Computed values

We ran Boltzmann equation in PET-MAD, on a structure that the potential relaxed and DFT didn't on MgZn2BeO4 (No. 31) (temperature: 300) and found that its average lattice thermal conductivity at room temperature from the Boltzmann transport equation with a machine-learned potential is 21.33 W/(m·K), its maximum directional lattice thermal conductivity κ_lat at room temperature (BTE with MLIP force constants) is 22.88 W/(m·K), its smallest eigenvalue of κ_lat (ML potential, phonon BTE, T = 300 K) is 19.03 W/(m·K), its κL,max/κL,min at room temperature (MLIP, BTE) is 1.20, its directionally averaged lattice thermal conductivity κL of the isotopically pure crystal at room temperature from the phonon BTE with an ML potential is 22.57 W/(m·K) and its mean relative phonon linewidth at room temperature (BTE, machine-learning potential) is 0.80 %.

We ran Boltzmann equation in PET-OMAD, on a structure that the potential relaxed and DFT didn't on ilmenite-type magnesium metastannate (temperature: 300) and found that its average lattice thermal conductivity at room temperature from the Boltzmann transport equation with a machine-learned potential is 11.97 W/(m·K), its maximum directional lattice thermal conductivity κ_lat at room temperature (BTE with MLIP force constants) is 12.10 W/(m·K), its smallest eigenvalue of κ_lat (ML potential, phonon BTE, T = 300 K) is 11.70 W/(m·K), its κL,max/κL,min at room temperature (MLIP, BTE) is 1.03, its directionally averaged lattice thermal conductivity κL of the isotopically pure crystal at room temperature from the phonon BTE with an ML potential is 12.25 W/(m·K) and its mean relative phonon linewidth at room temperature (BTE, machine-learning potential) is 1.37 %. In experiments on MgSnO3 (phase not stated), the thermal conductivity is 0.0761 W/(cm K) (317.3 K, bulk density 5.18 g/cm3, water absorption 0.26%).

When In3AsTe3 (No. 8) (temperature: 300) is calculated with Boltzmann equation in PET-MAD, on a structure that the potential relaxed and DFT didn't, the average lattice thermal conductivity at room temperature from the Boltzmann transport equation with a machine-learned potential is 2.69 W/(m·K), the maximum directional lattice thermal conductivity κ_lat at room temperature (BTE with MLIP force constants) is 3.54 W/(m·K), the smallest eigenvalue of κ_lat (ML potential, phonon BTE, T = 300 K) is 2.07 W/(m·K), the κL,max/κL,min at room temperature (MLIP, BTE) is 1.71, the directionally averaged lattice thermal conductivity κL of the isotopically pure crystal at room temperature from the phonon BTE with an ML potential is 2.72 W/(m·K) and the mean relative phonon linewidth at room temperature (BTE, machine-learning potential) is 1.40 %.

When CaCo2O4 (Pnma) (temperature: 300) is calculated with Boltzmann equation in PET-MAD, on a structure that the potential relaxed and DFT didn't, the average lattice thermal conductivity at room temperature from the Boltzmann transport equation with a machine-learned potential is 27.88 W/(m·K), the maximum directional lattice thermal conductivity κ_lat at room temperature (BTE with MLIP force constants) is 47.04 W/(m·K), the smallest eigenvalue of κ_lat (ML potential, phonon BTE, T = 300 K) is 16.98 W/(m·K), the κL,max/κL,min at room temperature (MLIP, BTE) is 2.77, the directionally averaged lattice thermal conductivity κL of the isotopically pure crystal at room temperature from the phonon BTE with an ML potential is 28.19 W/(m·K) and the mean relative phonon linewidth at room temperature (BTE, machine-learning potential) is 0.60 %.

When Sc3Al5O12 (No. 230) (temperature: 300) is calculated with Boltzmann equation in PET-MAD, on a structure that the potential relaxed and DFT didn't, the average lattice thermal conductivity at room temperature from the Boltzmann transport equation with a machine-learned potential is 6.03 W/(m·K), the maximum directional lattice thermal conductivity κ_lat at room temperature (BTE with MLIP force constants) is 6.03 W/(m·K), the smallest eigenvalue of κ_lat (ML potential, phonon BTE, T = 300 K) is 6.03 W/(m·K), the κL,max/κL,min at room temperature (MLIP, BTE) is 1.00, the directionally averaged lattice thermal conductivity κL of the isotopically pure crystal at room temperature from the phonon BTE with an ML potential is 6.03 W/(m·K) and the mean relative phonon linewidth at room temperature (BTE, machine-learning potential) is 2.20 %.

When AgMgInSe3 (Cm) (temperature: 300) is calculated with Boltzmann equation in PET-MAD, on a structure that the potential relaxed and DFT didn't, the average lattice thermal conductivity at room temperature from the Boltzmann transport equation with a machine-learned potential is 1.40 W/(m·K), the directionally averaged lattice thermal conductivity κL of the isotopically pure crystal at room temperature from the phonon BTE with an ML potential is 1.42 W/(m·K), the mean relative phonon linewidth at room temperature (BTE, machine-learning potential) is 4.30 %, the coherence fraction κC/κL at room temperature (MLIP, BTE) is 6.00 %, the fractional four-phonon scattering rate Γ4/Γ_tot of heat-carrying phonons at room temperature from the Boltzmann transport equation (BTE) using an ML interatomic potential is 27.0 % and the MFP below which phonons contribute 50% of κ_lat at room temperature (ML potential, BTE) is 29.8 nm.

We ran Boltzmann equation in PET-MAD, on a structure that the potential relaxed and DFT didn't on Cu4ZrTe4 (No. 215) (temperature: 300) and found that its average lattice thermal conductivity at room temperature from the Boltzmann transport equation with a machine-learned potential is 3.72 W/(m·K), its maximum directional lattice thermal conductivity κ_lat at room temperature (BTE with MLIP force constants) is 3.72 W/(m·K), its smallest eigenvalue of κ_lat (ML potential, phonon BTE, T = 300 K) is 3.72 W/(m·K), its κL,max/κL,min at room temperature (MLIP, BTE) is 1.00, its directionally averaged lattice thermal conductivity κL of the isotopically pure crystal at room temperature from the phonon BTE with an ML potential is 3.75 W/(m·K) and its mean relative phonon linewidth at room temperature (BTE, machine-learning potential) is 3.00 %.

We ran Boltzmann equation in PET-MAD, on a structure that the potential relaxed and DFT didn't on Ag2InGaO4 (C2/m) (temperature: 300) and found that its average lattice thermal conductivity at room temperature from the Boltzmann transport equation with a machine-learned potential is 13.20 W/(m·K), its maximum directional lattice thermal conductivity κ_lat at room temperature (BTE with MLIP force constants) is 20.38 W/(m·K), its smallest eigenvalue of κ_lat (ML potential, phonon BTE, T = 300 K) is 9.42 W/(m·K), its κL,max/κL,min at room temperature (MLIP, BTE) is 2.16, its directionally averaged lattice thermal conductivity κL of the isotopically pure crystal at room temperature from the phonon BTE with an ML potential is 13.29 W/(m·K) and its mean relative phonon linewidth at room temperature (BTE, machine-learning potential) is 2.60 %.

When Cd2Ge2AsP3 (No. 5) (temperature: 300) is calculated with Boltzmann equation in PET-MAD, on a structure that the potential relaxed and DFT didn't, the average lattice thermal conductivity at room temperature from the Boltzmann transport equation with a machine-learned potential is 9.86 W/(m·K), the maximum directional lattice thermal conductivity κ_lat at room temperature (BTE with MLIP force constants) is 10.36 W/(m·K), the smallest eigenvalue of κ_lat (ML potential, phonon BTE, T = 300 K) is 9.48 W/(m·K), the κL,max/κL,min at room temperature (MLIP, BTE) is 1.09, the directionally averaged lattice thermal conductivity κL of the isotopically pure crystal at room temperature from the phonon BTE with an ML potential is 10.10 W/(m·K) and the mean relative phonon linewidth at room temperature (BTE, machine-learning potential) is 0.93 %.

When HgCd4S5 (R3m) (temperature: 300) is calculated with Boltzmann equation in PET-MAD, on a structure that the potential relaxed and DFT didn't, the average lattice thermal conductivity at room temperature from the Boltzmann transport equation with a machine-learned potential is 2.44 W/(m·K), the maximum directional lattice thermal conductivity κ_lat at room temperature (BTE with MLIP force constants) is 2.97 W/(m·K), the smallest eigenvalue of κ_lat (ML potential, phonon BTE, T = 300 K) is 1.39 W/(m·K), the κL,max/κL,min at room temperature (MLIP, BTE) is 2.14, the directionally averaged lattice thermal conductivity κL of the isotopically pure crystal at room temperature from the phonon BTE with an ML potential is 2.49 W/(m·K) and the mean relative phonon linewidth at room temperature (BTE, machine-learning potential) is 2.69 %.

We ran Boltzmann equation in PET-MAD, on a structure that the potential relaxed and DFT didn't on zircon-type ScAsO4 (I41/amd) (temperature: 300) and found that its average lattice thermal conductivity at room temperature from the Boltzmann transport equation with a machine-learned potential is 10.63 W/(m·K), its maximum directional lattice thermal conductivity κ_lat at room temperature (BTE with MLIP force constants) is 13.29 W/(m·K), its smallest eigenvalue of κ_lat (ML potential, phonon BTE, T = 300 K) is 9.30 W/(m·K), its κL,max/κL,min at room temperature (MLIP, BTE) is 1.43, its directionally averaged lattice thermal conductivity κL of the isotopically pure crystal at room temperature from the phonon BTE with an ML potential is 10.65 W/(m·K) and its mean relative phonon linewidth at room temperature (BTE, machine-learning potential) is 1.57 %.

We ran Boltzmann equation in PET-MAD, on a structure that the potential relaxed and DFT didn't on SrIn2O4 (strontium indate) (No. 62) (temperature: 300) and found that its average lattice thermal conductivity at room temperature from the Boltzmann transport equation with a machine-learned potential is 7.26 W/(m·K), its maximum directional lattice thermal conductivity κ_lat at room temperature (BTE with MLIP force constants) is 11.25 W/(m·K), its smallest eigenvalue of κ_lat (ML potential, phonon BTE, T = 300 K) is 5.18 W/(m·K), its κL,max/κL,min at room temperature (MLIP, BTE) is 2.17, its directionally averaged lattice thermal conductivity κL of the isotopically pure crystal at room temperature from the phonon BTE with an ML potential is 7.27 W/(m·K) and its mean relative phonon linewidth at room temperature (BTE, machine-learning potential) is 1.96 %.

When CdBeSe2 (No. 122) (temperature: 300) is calculated with Boltzmann equation in PET-MAD, on a structure that the potential relaxed and DFT didn't, the average lattice thermal conductivity at room temperature from the Boltzmann transport equation with a machine-learned potential is 7.62 W/(m·K), the maximum directional lattice thermal conductivity κ_lat at room temperature (BTE with MLIP force constants) is 8.11 W/(m·K), the smallest eigenvalue of κ_lat (ML potential, phonon BTE, T = 300 K) is 6.63 W/(m·K), the κL,max/κL,min at room temperature (MLIP, BTE) is 1.22, the directionally averaged lattice thermal conductivity κL of the isotopically pure crystal at room temperature from the phonon BTE with an ML potential is 7.87 W/(m·K) and the mean relative phonon linewidth at room temperature (BTE, machine-learning potential) is 0.85 %.

When CaTe (calcium telluride) (No. 225) (temperature: 300) is calculated with Boltzmann equation in PET-MAD, on a structure that the potential relaxed and DFT didn't, the average lattice thermal conductivity at room temperature from the Boltzmann transport equation with a machine-learned potential is 8.36 W/(m·K), the maximum directional lattice thermal conductivity κ_lat at room temperature (BTE with MLIP force constants) is 8.36 W/(m·K), the smallest eigenvalue of κ_lat (ML potential, phonon BTE, T = 300 K) is 8.36 W/(m·K), the κL,max/κL,min at room temperature (MLIP, BTE) is 1.00, the directionally averaged lattice thermal conductivity κL of the isotopically pure crystal at room temperature from the phonon BTE with an ML potential is 8.65 W/(m·K) and the mean relative phonon linewidth at room temperature (BTE, machine-learning potential) is 1.69 %.

We ran Boltzmann equation in PET-MAD, on a structure that the potential relaxed and DFT didn't on ZnTe (zinc telluride) (No. 216) (temperature: 300, grain: 20) and found that its average lattice thermal conductivity at room temperature from the Boltzmann transport equation with a machine-learned potential is 28.19 W/(m·K), its maximum directional lattice thermal conductivity κ_lat at room temperature (BTE with MLIP force constants) is 28.19 W/(m·K), its smallest eigenvalue of κ_lat (ML potential, phonon BTE, T = 300 K) is 28.19 W/(m·K), its κL,max/κL,min at room temperature (MLIP, BTE) is 1.00, its directionally averaged lattice thermal conductivity κL of the isotopically pure crystal at room temperature from the phonon BTE with an ML potential is 29.56 W/(m·K) and its mean relative phonon linewidth at room temperature (BTE, machine-learning potential) is 0.94 %. In the lab, it shows a thermal conductivity of 0.18 W/(cm K) (cubic, 300 K).

When EuGd2Te4 (No. 10) (temperature: 300) is calculated with Boltzmann equation in PET-OMat, on a structure that the potential relaxed and DFT didn't (remark: without scattering by electrons or spins), the average lattice thermal conductivity at room temperature from the Boltzmann transport equation with a machine-learned potential is 2.30 W/(m·K), the maximum directional lattice thermal conductivity κ_lat at room temperature (BTE with MLIP force constants) is 2.83 W/(m·K), the smallest eigenvalue of κ_lat (ML potential, phonon BTE, T = 300 K) is 1.63 W/(m·K), the κL,max/κL,min at room temperature (MLIP, BTE) is 1.74, the directionally averaged lattice thermal conductivity κL of the isotopically pure crystal at room temperature from the phonon BTE with an ML potential is 2.33 W/(m·K) and the 300 K lattice thermal conductivity (LTC) along a from the Peierls–Boltzmann equation using a machine-learned potential is 2.27 W/(m·K).

When pyrite-type magnesium ditelluride (temperature: 300) is calculated with Boltzmann equation in PET-MAD, on a structure that the potential relaxed and DFT didn't, the average lattice thermal conductivity at room temperature from the Boltzmann transport equation with a machine-learned potential is 4.76 W/(m·K), the maximum directional lattice thermal conductivity κ_lat at room temperature (BTE with MLIP force constants) is 4.76 W/(m·K), the smallest eigenvalue of κ_lat (ML potential, phonon BTE, T = 300 K) is 4.76 W/(m·K), the κL,max/κL,min at room temperature (MLIP, BTE) is 1.00, the directionally averaged lattice thermal conductivity κL of the isotopically pure crystal at room temperature from the phonon BTE with an ML potential is 5.33 W/(m·K) and the mean relative phonon linewidth at room temperature (BTE, machine-learning potential) is 1.50 %.

We ran Boltzmann equation in PET-OMat, on a structure that the potential relaxed and DFT didn't on Li3Ni4SbO8 (C2/m) (temperature: 300) (remark: without scattering by spins) and found that its average lattice thermal conductivity at room temperature from the Boltzmann transport equation with a machine-learned potential is 3.53 W/(m·K), its maximum directional lattice thermal conductivity κ_lat at room temperature (BTE with MLIP force constants) is 4.09 W/(m·K), its smallest eigenvalue of κ_lat (ML potential, phonon BTE, T = 300 K) is 2.89 W/(m·K), its κL,max/κL,min at room temperature (MLIP, BTE) is 1.42, its directionally averaged lattice thermal conductivity κL of the isotopically pure crystal at room temperature from the phonon BTE with an ML potential is 3.55 W/(m·K) and its 300 K lattice thermal conductivity (LTC) along a from the Peierls–Boltzmann equation using a machine-learned potential is 3.28 W/(m·K).

We ran Boltzmann equation in PET-MAD, on a structure that the potential relaxed and DFT didn't on two-layer pseudowollastonite (calcium metasilicate) (temperature: 300) and found that its average lattice thermal conductivity at room temperature from the Boltzmann transport equation with a machine-learned potential is 1.51 W/(m·K), its maximum directional lattice thermal conductivity κ_lat at room temperature (BTE with MLIP force constants) is 1.60 W/(m·K), its smallest eigenvalue of κ_lat (ML potential, phonon BTE, T = 300 K) is 1.39 W/(m·K), its κL,max/κL,min at room temperature (MLIP, BTE) is 1.15, its directionally averaged lattice thermal conductivity κL of the isotopically pure crystal at room temperature from the phonon BTE with an ML potential is 1.52 W/(m·K) and its mean relative phonon linewidth at room temperature (BTE, machine-learning potential) is 7.32 %. In the lab, CaSiO3 (wollastonite, P-1) shows a thermal conductivity of 4.03 W/(m K) (polycrystal, 298 K, average over crystal orientations).

When Na5YO4 (Pbca) (temperature: 300) is calculated with Boltzmann equation in PET-MAD, on a structure that the potential relaxed and DFT didn't, the average lattice thermal conductivity at room temperature from the Boltzmann transport equation with a machine-learned potential is 2.58 W/(m·K), the maximum directional lattice thermal conductivity κ_lat at room temperature (BTE with MLIP force constants) is 2.66 W/(m·K), the smallest eigenvalue of κ_lat (ML potential, phonon BTE, T = 300 K) is 2.49 W/(m·K), the κL,max/κL,min at room temperature (MLIP, BTE) is 1.07, the directionally averaged lattice thermal conductivity κL of the isotopically pure crystal at room temperature from the phonon BTE with an ML potential is 2.58 W/(m·K) and the mean relative phonon linewidth at room temperature (BTE, machine-learning potential) is 3.29 %.

We ran Boltzmann equation in PET-OMat, on a structure that the potential relaxed and DFT didn't on CuCrO4 (P-1) (temperature: 300, grain: 20) (remark: without scattering by spins) and found that its average lattice thermal conductivity at room temperature from the Boltzmann transport equation with a machine-learned potential is 2.62 W/(m·K), its maximum directional lattice thermal conductivity κ_lat at room temperature (BTE with MLIP force constants) is 3.76 W/(m·K), its smallest eigenvalue of κ_lat (ML potential, phonon BTE, T = 300 K) is 1.03 W/(m·K), its κL,max/κL,min at room temperature (MLIP, BTE) is 3.64, its directionally averaged lattice thermal conductivity κL of the isotopically pure crystal at room temperature from the phonon BTE with an ML potential is 2.62 W/(m·K) and its 300 K lattice thermal conductivity (LTC) along a from the Peierls–Boltzmann equation using a machine-learned potential is 1.78 W/(m·K).

When zincblende beryllium polonide (temperature: 300) is calculated with Boltzmann equation in PET-MAD, on a structure that the potential relaxed and DFT didn't, the average lattice thermal conductivity at room temperature from the Boltzmann transport equation with a machine-learned potential is 51.40 W/(m·K), the maximum directional lattice thermal conductivity κ_lat at room temperature (BTE with MLIP force constants) is 51.40 W/(m·K), the smallest eigenvalue of κ_lat (ML potential, phonon BTE, T = 300 K) is 51.40 W/(m·K), the κL,max/κL,min at room temperature (MLIP, BTE) is 1.00, the directionally averaged lattice thermal conductivity κL of the isotopically pure crystal at room temperature from the phonon BTE with an ML potential is 51.40 W/(m·K) and the mean relative phonon linewidth at room temperature (BTE, machine-learning potential) is 0.54 %.

When Sc4V2O9 (P-3c1) (temperature: 300, grain: 50) is calculated with Boltzmann equation in PET-OMat, on a structure that the potential relaxed and DFT didn't (remark: without scattering by spins), the average lattice thermal conductivity at room temperature from the Boltzmann transport equation with a machine-learned potential is 7.87 W/(m·K), the maximum directional lattice thermal conductivity κ_lat at room temperature (BTE with MLIP force constants) is 8.12 W/(m·K), the smallest eigenvalue of κ_lat (ML potential, phonon BTE, T = 300 K) is 7.74 W/(m·K), the κL,max/κL,min at room temperature (MLIP, BTE) is 1.05, the directionally averaged lattice thermal conductivity κL of the isotopically pure crystal at room temperature from the phonon BTE with an ML potential is 8.04 W/(m·K) and the 300 K lattice thermal conductivity (LTC) along a from the Peierls–Boltzmann equation using a machine-learned potential is 7.74 W/(m·K).

We ran Boltzmann equation in PET-MAD, on a structure that the potential relaxed and DFT didn't on Ga4AlSb5 (Imm2) (temperature: 300) and found that its average lattice thermal conductivity at room temperature from the Boltzmann transport equation with a machine-learned potential is 35.46 W/(m·K), its maximum directional lattice thermal conductivity κ_lat at room temperature (BTE with MLIP force constants) is 39.54 W/(m·K), its smallest eigenvalue of κ_lat (ML potential, phonon BTE, T = 300 K) is 30.55 W/(m·K), its κL,max/κL,min at room temperature (MLIP, BTE) is 1.29, its directionally averaged lattice thermal conductivity κL of the isotopically pure crystal at room temperature from the phonon BTE with an ML potential is 36.07 W/(m·K) and its mean relative phonon linewidth at room temperature (BTE, machine-learning potential) is 0.65 %.

When Li2Cr2TiO6 (No. 12) (temperature: 300) is calculated with Boltzmann equation in PET-OMat, on a structure that the potential relaxed and DFT didn't, the average lattice thermal conductivity at room temperature from the Boltzmann transport equation with a machine-learned potential is 5.47 W/(m·K), the maximum directional lattice thermal conductivity κ_lat at room temperature (BTE with MLIP force constants) is 8.20 W/(m·K), the smallest eigenvalue of κ_lat (ML potential, phonon BTE, T = 300 K) is 1.63 W/(m·K), the κL,max/κL,min at room temperature (MLIP, BTE) is 5.03, the directionally averaged lattice thermal conductivity κL of the isotopically pure crystal at room temperature from the phonon BTE with an ML potential is 5.49 W/(m·K) and the mean relative phonon linewidth at room temperature (BTE, machine-learning potential) is 7.17 %.

We ran Boltzmann equation in PET-MAD, on a structure that the potential relaxed and DFT didn't on Cu2CdSnSeS3 (No. 8) (temperature: 300) and found that its average lattice thermal conductivity at room temperature from the Boltzmann transport equation with a machine-learned potential is 4.17 W/(m·K), its maximum directional lattice thermal conductivity κ_lat at room temperature (BTE with MLIP force constants) is 4.68 W/(m·K), its smallest eigenvalue of κ_lat (ML potential, phonon BTE, T = 300 K) is 3.85 W/(m·K), its κL,max/κL,min at room temperature (MLIP, BTE) is 1.22, its directionally averaged lattice thermal conductivity κL of the isotopically pure crystal at room temperature from the phonon BTE with an ML potential is 4.21 W/(m·K) and its mean relative phonon linewidth at room temperature (BTE, machine-learning potential) is 3.45 %.

We ran Boltzmann equation in PET-MAD, on a structure that the potential relaxed and DFT didn't on B20 RuGe (No. 198) (temperature: 300, grain: 50) and found that its average lattice thermal conductivity at room temperature from the Boltzmann transport equation with a machine-learned potential is 6.53 W/(m·K), its maximum directional lattice thermal conductivity κ_lat at room temperature (BTE with MLIP force constants) is 6.53 W/(m·K), its smallest eigenvalue of κ_lat (ML potential, phonon BTE, T = 300 K) is 6.53 W/(m·K), its κL,max/κL,min at room temperature (MLIP, BTE) is 1.00, its directionally averaged lattice thermal conductivity κL of the isotopically pure crystal at room temperature from the phonon BTE with an ML potential is 6.71 W/(m·K) and its mean relative phonon linewidth at room temperature (BTE, machine-learning potential) is 1.08 %.

When CoSb2 (cobalt diantimonide) (No. 14) (temperature: 300) is calculated with Boltzmann equation in PET-MAD, on a structure that the potential relaxed and DFT didn't, the average lattice thermal conductivity at room temperature from the Boltzmann transport equation with a machine-learned potential is 12.83 W/(m·K), the maximum directional lattice thermal conductivity κ_lat at room temperature (BTE with MLIP force constants) is 15.78 W/(m·K), the smallest eigenvalue of κ_lat (ML potential, phonon BTE, T = 300 K) is 8.38 W/(m·K), the κL,max/κL,min at room temperature (MLIP, BTE) is 1.88, the directionally averaged lattice thermal conductivity κL of the isotopically pure crystal at room temperature from the phonon BTE with an ML potential is 12.95 W/(m·K) and the mean relative phonon linewidth at room temperature (BTE, machine-learning potential) is 0.62 %.

We ran Boltzmann equation in PET-MAD, on a structure that the potential relaxed and DFT didn't on In2Te3 (indium(III) telluride) (No. 160) (temperature: 300) and found that its average lattice thermal conductivity at room temperature from the Boltzmann transport equation with a machine-learned potential is 1.14 W/(m·K), its maximum directional lattice thermal conductivity κ_lat at room temperature (BTE with MLIP force constants) is 1.48 W/(m·K), its smallest eigenvalue of κ_lat (ML potential, phonon BTE, T = 300 K) is 0.46 W/(m·K), its κL,max/κL,min at room temperature (MLIP, BTE) is 3.23, its directionally averaged lattice thermal conductivity κL of the isotopically pure crystal at room temperature from the phonon BTE with an ML potential is 1.14 W/(m·K) and its mean relative phonon linewidth at room temperature (BTE, machine-learning potential) is 4.35 %. In the lab, In2Te3 (sphalerite (high-temperature form), F-43m) shows a thermal conductivity of 0.8 W/(m K) (approximate).

We ran Boltzmann equation in PET-MAD, on a structure that the potential relaxed and DFT didn't on Mg4GeSi (No. 166) (temperature: 300) and found that its average lattice thermal conductivity at room temperature from the Boltzmann transport equation with a machine-learned potential is 6.59 W/(m·K), its maximum directional lattice thermal conductivity κ_lat at room temperature (BTE with MLIP force constants) is 6.80 W/(m·K), its smallest eigenvalue of κ_lat (ML potential, phonon BTE, T = 300 K) is 6.18 W/(m·K), its κL,max/κL,min at room temperature (MLIP, BTE) is 1.10, its directionally averaged lattice thermal conductivity κL of the isotopically pure crystal at room temperature from the phonon BTE with an ML potential is 6.88 W/(m·K) and its mean relative phonon linewidth at room temperature (BTE, machine-learning potential) is 1.49 %.

When SnS (tin monosulfide) (No. 62) (temperature: 300) is calculated with Boltzmann equation in PET-MAD, on a structure that the potential relaxed and DFT didn't, the average lattice thermal conductivity at room temperature from the Boltzmann transport equation with a machine-learned potential is 2.27 W/(m·K), the maximum directional lattice thermal conductivity κ_lat at room temperature (BTE with MLIP force constants) is 4.04 W/(m·K), the smallest eigenvalue of κ_lat (ML potential, phonon BTE, T = 300 K) is 0.961 W/(m·K), the κL,max/κL,min at room temperature (MLIP, BTE) is 4.21, the directionally averaged lattice thermal conductivity κL of the isotopically pure crystal at room temperature from the phonon BTE with an ML potential is 2.31 W/(m·K) and the mean relative phonon linewidth at room temperature (BTE, machine-learning potential) is 2.42 %. Experimentally, it has a thermal conductivity of 2.42 W/(m K) (single crystal, 300 K, light flash and DSC).

When In4SnS4 (No. 205) (temperature: 300) is calculated with Boltzmann equation in PET-MAD, on a structure that the potential relaxed and DFT didn't, the average lattice thermal conductivity at room temperature from the Boltzmann transport equation with a machine-learned potential is 3.30 W/(m·K), the maximum directional lattice thermal conductivity κ_lat at room temperature (BTE with MLIP force constants) is 3.30 W/(m·K), the smallest eigenvalue of κ_lat (ML potential, phonon BTE, T = 300 K) is 3.30 W/(m·K), the κL,max/κL,min at room temperature (MLIP, BTE) is 1.00, the directionally averaged lattice thermal conductivity κL of the isotopically pure crystal at room temperature from the phonon BTE with an ML potential is 3.30 W/(m·K) and the mean relative phonon linewidth at room temperature (BTE, machine-learning potential) is 1.18 %.